Computed values

Q: What does PET-OMat-S+D3(BJ) (machine-learned potential) give for AsSeBr (space group P3m1)?
A: The V/N is 25.8 Å³ per atom.

Q: What does rev-vdW-DF2 give for Cd1 I3 Li1 (space group C2/m) ([100] axis strained uniaxially by -0.8%)?
A: The elastic strain energy is 0.138 meV/atom and the uniaxial stress (+ tensile, − compressive) is -0.148 GPa.

Task: estimate the LAK result for Be3 Mg1 Po4 (space group P$\bar{4}$3m).
Answer: computed bandgap energy 1.61 eV

Q: What does PBEsol give for Al5 Te6 (space group C2/m)?
A: The θ$_{D}$^el is 268.5 K.

Task: estimate the EAM (force field) result for Al1 Mo3 (space group Fm$\bar{3}$m).
Answer: polycrystalline longitudinal elastic wave velocity v$_{l}$ 5.818 km/s, isotropic aggregate V$_{S}$ 3.057 km/s and θ$_{D}$^el 401.8 K

Q: What does PBEsol give for CrCo3 (space group Pmmn) (on the lattice of CrRu3) (remark: doubtful)?
A: The compression modulus is 36 GPa.

Task: estimate the rev-vdW-DF2 result for Cl2 O1 (space group I4$_{1}$/amd).
Answer: V/N 20.6 Å³ per atom

Task: estimate the PET-MAD-S 1.6 (machine-learned potential) result for Cu1 P1 Pt5 (space group P4/mmm) ([100] axis strained uniaxially by -2.4%).
Answer: V/N 14.7 Å³ per atom

Task: estimate the HSE06 result for As3 Cu1 Ge2 (space group Cc) (under 2 GPa).
Answer: computed smallest direct gap 0.274 eV

Task: estimate the PBEsol result for Ga2 In2 Se1 Te5 (space group P1).
Answer: m$_{h}$* (harmonic average over directions) 0.147 m_0

Q: What does r2SCAN give for Cu2 Ni5 V1 (space group I4/mmm)?
A: The electronic density of states near the Fermi level (within about 0.2 eV) is 0.672 states/eV per atom.

Task: estimate the PBEsol result for SnGeS4 (space group P-42c) (on the lattice of SnGeSe4).
Answer: stiffness matrix element C33 31.95 GPa, stiffness matrix element C44 12.35 GPa, Poisson's ratio (Hill) 0.226, polycrystalline longitudinal elastic wave velocity v$_{l}$ 2.805 km/s, isotropic aggregate V$_{S}$ 1.669 km/s and θ$_{D}$^el 180.9 K

Q: What does PET-OMat-S (machine-learned potential) give for Nb3 Se4 (space group P6$_{3}$/m)?
A: The E$_{form}$ is -0.87 eV per atom.

Task: estimate the HSE06 result for Mg2GaAl3O8 (space group R3m).
Answer: computed bandgap energy 5.48 eV

Task: estimate the PET-OMat-S (machine-learned potential) result for Mn1 V11 (space group Immm).
Answer: V/N 13.1 Å³ per atom

Task: estimate the PBEsol result for As2 P1 Sc4 Se1 (space group P4/mmm).
Answer: stiffness matrix element C33 223.3 GPa, stiffness matrix element C44 47.14 GPa, Poisson's ratio (Hill) 0.234, polycrystalline longitudinal elastic wave velocity v$_{l}$ 6.175 km/s, isotropic aggregate V$_{S}$ 3.637 km/s and θ$_{D}$^el 447.6 K

Task: estimate the WC result for Ag1 Cu4 Pt3 (space group P2/m) (remark: doubtful: it includes the strain energy of another functional's geometry).
Answer: E$_{form}$ -0.08 eV per atom

Experimentally, unstrained Ba2 La1 Nb1 O6 (C2/m) has a volume of 16.10 Å³/atom (diffraction).
Task: estimate the r2SCAN result for Ba2 La1 Nb1 O6 (space group C2/m) ([010] axis strained uniaxially by +3%).
Answer: V/N 16.4 Å³ per atom

Task: estimate the r2SCAN result for Ir1 Mo8 Nb4 Rh3 (space group Cm) (under biaxial strain of -3% in the (001) plane).
Answer: V/N 15.2 Å³ per atom

Task: estimate the r2SCAN+rVV10 result for Co6 Ni1 Ta2 V2 (space group P3m1) (under biaxial strain of -4.5% in the (0001) plane).
Answer: electronic density of states near the Fermi level (within about 0.4 eV) 0.737 states/eV per atom, elastic strain energy 82.37 meV/atom and average in-plane normal stress (+ tensile, − compressive) -24.94 GPa

Task: estimate the HSE06 result for Sc3Sn (space group Pm-3m).
Answer: V/N 23.1 Å³ per atom

Task: estimate the LDA result for alpha-PbO2-type germania (-3% biaxial strain in (010), no Poisson relaxation).
Answer: elastic strain energy 32.09 meV/atom and average in-plane normal stress (+ tensile, − compressive) -20.00 GPa

Q: What does PBEsol+D3(BJ) give for Cs1 F6 K1 S1 (space group P312)?
A: The E$_{form}$ is -2.18 eV per atom.

Task: estimate the r2SCAN result for Br6 Cs3 Sc1 (space group Fm$\bar{3}$m).
Answer: V/N 43.5 Å³ per atom